Sc₆YGa₃N₁₀ (space group Amm2) was studied in GGA-PBEsol, where its cell volume per atom equals 11.1 Å³/atom.
The (010) facet of ordered Mg₀.₅Zn₀.₅O (space group Pmc2₁) (d_slab = 16.8 Å) was studied in GGA-PBEsol, where its nearest-neighbor distance averaged over all atoms equals 1.944 angstrom, its slab thickness d between the centres of the outermost atoms equals 14.95 angstrom and its minimum atomic pair distance r_min equals 1.888 angstrom.
Within GGA-PBE, a Sb_As center in TaNbAsP (space group Imm2) (1/9 substitution) is found to have a ΔE_sub of 1.64 eV.
Within WC, the (100) facet of TiWNi₄ (space group C2/m) (d_slab = 11.7 Å) is found to have a WF of 4.34 eV.
The (001) facet of MnFe₆ (space group C2/m) (d_slab = 5.6 Å) was studied in SevenNet-l3i5 (machine-learned potential), where its E_surf equals 2.28 J m-2.
A neutral Naᵢ center in Na₂Cd₃S₄ (space group P-43m) (36-atom cell, μi = μi(pure element)) was studied in PBE+D3 (remark: doubtful: it includes the strain energy of another functional's geometry), where its formation enthalpy equals -0.30 eV.
HfSSe (space group C2/m) was studied in PBE+D3(BJ), where its cell volume per atom equals 23.0 Å³/atom.
The (001) surface of NiAl (space group P213) (6.9 Å film) was studied in PW91, where its electronic density of states near the Fermi level (within about 0.2 eV) equals 0.498 states/eV per atom.
The (11-20) facet of aluminium oxide (space group R-3) (d_slab = 7.3 Å) was studied in HSE06@PBE, where its ionization energy equals 8.61 eV.
A Mn_Li center in lithium hydrogen sulfide (space group Pmc2₁) (dopant: Mn, 12.5%) was studied in GGA-PBEsol, where its cell parameter a equals 6.113 angstrom, its unit-cell edge length b equals 3.799 angstrom and its unit-cell parameter c equals 7.577 angstrom.
Within r²SCAN, CsRbPb₂Cl₃IBr₂ (space group Pmm2) is found to have a heat of formation of -1.59 eV per atom.
L10 FePt (space group P4/mmm) was studied in GGA-PBE, where its electronic density of states near the Fermi level (within about 0.2 eV) equals 0.626 states/eV per atom, its Fermi-surface average of vF equals 5.316 10⁵ m/s, its spin polarisation near the Fermi level equals -38.92 % and its largest atomic spin magnetic moment equals 2.942 μB. In experiments on it, the ordered moment is 2.8 μB (for Fe, by neutron diffraction, on a bulk sample).